Crystal	Space group	Method	Volume [Å³ per atom]	measured
hexagonal PbRb2Si3O9	P63/m, hexagonal	r2SCAN	14.9	-
tetragonal ZnCo2Ge	P4/mmm, tetragonal	r2SCAN	11.6	-
monoclinic LuSrLiS3	C2/m, monoclinic	r2SCAN	21.8	-
monoclinic PuU2Rb2Te6	C2/m, monoclinic	r²SCAN+rVV10	41.2	-
monoclinic Sc6CuSe3S2	C2/m, monoclinic	r2SCAN	19.3	-
β-NaOH·4H2O	-	r²SCAN+rVV10	8.0	-
tetragonal Ga3AuPt4La2	P-4m2, tetragonal	r2SCAN	19.8	-
orthorhombic TiLiON	Pmmn, orthorhombic	r2SCAN	9.1	-
triclinic TiAg2RbCl8	P-1, triclinic	r²SCAN+rVV10	25.2	-
monoclinic RhAgF5	C2/c, monoclinic	r2SCAN	14.4	-
tetragonal ZnPd9Mg2	P4/mmm, tetragonal	r2SCAN	15.0	-
monoclinic TlRbSiSeS2	C2/m, monoclinic	r²SCAN+rVV10	28.7	-
monoclinic TlHI2	P21/c, monoclinic	r²SCAN+rVV10	34.2	-
monoclinic MnBi2F11	C2/c, monoclinic	r²SCAN+U	14.7	-
monoclinic Tl5IF4	C2/m, monoclinic	r²SCAN+rVV10	24.1	-
tetragonal BiCa2	I4/mmm, tetragonal	r²SCAN+rVV10	32.6	volume 30.71 Å³/atom (diffraction)
A7 P	R-3m	r²SCAN+rVV10	15.8	P (Cmce): volume 19.03 Å³/atom (293 K, diffraction)
cubic Zn20Fe2Zr	Fd-3m, cubic	r2SCAN	14.2	-
Li4CoPdO6	C2	r²SCAN+U	8.5	-
monoclinic Hf2Sc3YN6	C2/m, monoclinic	r2SCAN	11.9	-
Ti2MnFePt2Al2	P-4m2	r2SCAN	13.7	-
tetragonal PdK2At4	P4/mmm, tetragonal	r²SCAN+rVV10	43.6	-
orthorhombic ZnRh6Ni5	Immm, orthorhombic	r2SCAN	12.6	-
monoclinic PuSrRb2Br6	P21/c, monoclinic	r²SCAN+U	38.6	-